Calculated properties

PET-OMAD-S (machine-learned potential) gives SrCd2InGe (I4mm) a shear modulus (VRH average) of 23.87 GPa, an aggregate Young's modulus Y (VRH) of 61.36 GPa, an elastic stiffness constant C11 of 75.47 GPa, an elastic stiffness constant C12 of 27.45 GPa, an elastic stiffness constant C13 of 34.79 GPa and an elastic stiffness constant C33 of 86.52 GPa.

LC-ωPBE gives AgGeSeF (P4/nmm) a calculated smallest valence-to-conduction band gap at the same k-point of 6.408 eV.

DFT-r2SCAN predicts that cubic Nb (Im3̄m) ((110) plane strained biaxially by +0.8%) has a density of electronic states g(E) within roughly 0.2 eV on either side of the Fermi level of 1.482 states/eV per atom, an average v_F of 5.724 10⁵ m/s, a strain-induced change in total energy of 0.649 meV atom⁻¹ and a mean in-plane stress σ_∥ (positive = tensile) of 1.153 GPa.

DFT-r2SCAN predicts that rhombohedral SnPbSi₄CGe₅ (R3) has a density of electronic states g(E) within roughly 0.4 eV on either side of the Fermi level of 0.148 states/eV per atom.

sX-LDA predicts that monoclinic ordered Cs₀.₅Na₀.₅O (C2/c) has a calculated band-gap energy of 3.25 eV.

DFT-r2SCAN gives orthorhombic NaS (Cmce) a cell volume per atom of 22.6 Å³/atom. In experiments on NaS (R-3m), the volume is 26.23 Å³/atom (diffraction).

r2SCAN+rVV10 predicts that triclinic Ag₂Mo₂O₇ (P1̄) ((100) plane strained biaxially by -2%) has a calculated smallest valence-to-conduction band gap at the same k-point of 1.746 eV. Experiment gives unstrained Ag2Mo2O7 (P-1) a smallest direct gap of 2.71 eV (diffuse reflectance).

SevenNet-0 (machine-learned potential) gives Y8Te3 (R-3m) a shear modulus (VRH average) of 16.44 GPa, an aggregate Young's modulus Y (VRH) of 44.36 GPa, an elastic stiffness constant C11 of 68.75 GPa, an elastic stiffness constant C12 of 40.08 GPa, an elastic stiffness constant C13 of 34.31 GPa and an elastic stiffness constant C33 of 86.27 GPa.